Computed values

Task: estimate the PBE+U+D3(BJ) result for a N atom occupying an O lattice site (N_O) (site 2 of 5) in poitevinite (H2CuSO5) (dopant: N, 5%) (remark: doubtful).
Answer: total magnetization of the cell 1.001 μB and maximum spin magnetic moment on a single atom 0.749 μB

Q: What does DFT-PBEsol give for the low-cristobalite GaPO4(110) surface (5.0 Å slab)?
A: The surface energy γ is 0.50 J/m².

Task: estimate the DFT-PBE result for InBAl8As6Sb4 in Pm (remark: doubtful: it includes the strain energy of another functional's geometry).
Answer: enthalpy of mixing ΔH_mix from the R3m end members BAl4As3Sb2 and InAl4As3Sb2 -13.33 meV per atom

Q: What does HSE03 give for F substituting for C in a sheet of C (under +3.2% of biaxial strain in its plane, 1 in 32)?
A: The electron affinity is 4.38 eV.

Q: What does LDA (VWN) give for the Fe1 Ni2 Pt1(110) surface in #47 (8.4 Å slab)?
A: The magnetic moment per atom is 1.11 Bohr magnetons per atom.

Q: What does DFT-PBE give for ordered ZrGe0.5Si0.5O4 in #82?
A: The lattice parameter a is 4.845 Å and the c lattice constant is 10.64 Å.

Q: What does DFT-PBE give for orthorhombic NiGe in Pnma?
A: The N(E) within ~0.4 eV of EF is 0.335 states/eV per atom.

Q: What does DFT (LDA) give for the Cd1 Ni1 O2(11-20) surface in #156 (4.9 Å slab)?
A: The magnetic moment per atom is 0.50 Bohr magnetons per atom.

Task: estimate the DFT-PBEsol result for ordered In0.5Al0.5P0.5Sb0.5 in #156.
Answer: volume 27.0 Å³ per atom

Q: What does MACE-MPA-0+D3(BJ) (machine-learned potential) give for a neutral Bi vacancy defect (v_Bi) (site 4 of 4) in Bi4 In1 Sb1 Te9 in #1 (30-site supercell, all Δμ = 0 relative to the elemental phases)?
A: The defect formation enthalpy ΔHf is 1.78 eV.

Q: What does DFT-PBEsol give for a neutral Ta-on-W antisite defect (Ta_W) in Ta1 W4 Y1 in #216 (supercell of 24 atoms)?
A: The N(E) within ~0.4 eV of EF is 0.511 states/eV per atom.

Q: What does DFT-PBE give for the ordered Sn0.6Ge0.4(100) surface in #127 (8.0 Å slab)?
A: The surface energy γ is 0.35 J/m².

Task: estimate the DFT-PBE result for the Ge1 Si2(010) surface in #44 (11.8 Å thick hydrogen-passivated film).
Answer: slab thickness between the outermost non-H nuclei 9.759 Å and minimum pair distance r_min (H atoms omitted) 2.362 Å

Q: What does DFT-PBE give for the Nb1 Sc1 Si2(100) surface in #31 (5.5 Å slab)?
A: The surface energy γ is 1.74 J/m².

Task: estimate the DFT (LDA) result for ordered Hf0.5Ti0.5Si2 in #2.
Answer: N(E) within ~0.4 eV of EF 0.282 states/eV per atom

Task: estimate the DFT-PBEsol result for Ag1 Co3 Cu2 Sn2 in #25.
Answer: volumetric mass density 9.813 g/cm³, mean NN distance 2.556 Å, lattice parameter a 4.318 Å, lattice constant b 5.600 Å, c lattice constant 4.543 Å and mean interatomic distance between copper and its 12 nearest neighbouring atoms 2.679 Å

Task: estimate the DFT-PBEsol result for the Ag2 Li1(001) surface in #10 (6.9 Å slab).
Answer: mean NN distance 2.805 Å, geometric slab thickness excluding atomic radii 4.736 Å and shortest interatomic distance 2.804 Å

Task: estimate the DFT-PBE result for the alpha-Li2O(111) surface (10.7 Å slab).
Answer: mean NN distance 1.999 Å, geometric slab thickness excluding atomic radii 9.293 Å and shortest interatomic distance 1.989 Å

Task: estimate the DFT-PBEsol result for the Hf2 N5 Nb1 Ti2(010) surface in #44 (4.4 Å slab).
Answer: N(E) within ~0.2 eV of EF 0.543 states/eV per atom

Task: estimate the SevenNet-0 (machine-learned potential) result for a Zn atom occupying an Al lattice site (Zn_Al) (site 4 of 5) in ordered W0.5Mo0.5Al5 in #149 (1 out of 30).
Answer: energy of substitution 0.50 eV

Q: What does DFT-HSE06 give for the Cs1 I3(001) surface in #62 (10.5 Å slab)?
A: The calculated direct gap Eg,dir is 2.840 eV.
In the lab, bulk Cs1 I3 (Pnma) shows a band gap of 1.79 eV (single crystal).

Q: What does PET-OMat-S (machine-learned potential) give for wurtzite AlP?
A: The second-order elastic constant C44 is 39.20 GPa.

Q: What does DFT-PBE give for the Pd3 Zn1(0001) surface in #194 (9.0 Å slab)?
A: The workfunction is 4.87 eV.

Task: estimate the DFT-PBEsol result for the ordered Mg0.5Cd0.5S(11-20) surface in #156 (8.1 Å slab).
Answer: electron affinity 3.87 eV

Task: estimate the DFT-r2SCAN result for the Ta1 W6(001) surface in #12 (7.0 Å slab).
Answer: calculated bandgap energy 0.00 eV

Q: What does DFT (LDA) give for the ordered Ge0.75Si0.25(11-20) surface in #156 (9.9 Å thick hydrogen-passivated film)?
A: The electron affinity is 3.10 eV.

Task: estimate the HSE06@PBE result for the (010) surface of SiO2 in Cc (13.2 Å film).
Answer: calculated direct gap Eg,dir 3.500 eV
As measured, bulk SiO2 (P42/mnm) has an optical gap of 8.75 eV (single crystal, 290 K, optical absorption threshold).

Task: estimate the DFT (LDA) result for a (100)-oriented film of Ni1 Si1 (roughly 10 Å in thickness, outermost Si sites occupied by Al).
Answer: N(E) within ~0.2 eV of EF 0.434 states/eV per atom

Task: estimate the DFT-PBEsol result for the rocksalt InTe(001) surface (12.3 Å slab).
Answer: N(E) within ~0.2 eV of EF 0.404 states/eV per atom

Q: What does PET-OMat-S (machine-learned potential) give for Ag2 Co1 Cu4 Ni1 in #129?
A: The formation enthalpy is 0.20 eV per atom.

Task: estimate the DFT-r2SCAN result for hexagonal diamond Si in P63/mmc.
Answer: lattice parameter a 3.829 Å and c lattice constant 6.336 Å
In the lab, it shows a = 3.8, c = 6.28 Å (δ, hP4, metastable, decompressed from β-Si).

Q: What does DFT-PBE give for a (0001) film of Rh3Si2 (about 10 Å thick)?
A: The N(E) within ~0.2 eV of EF is 0.545 states/eV per atom.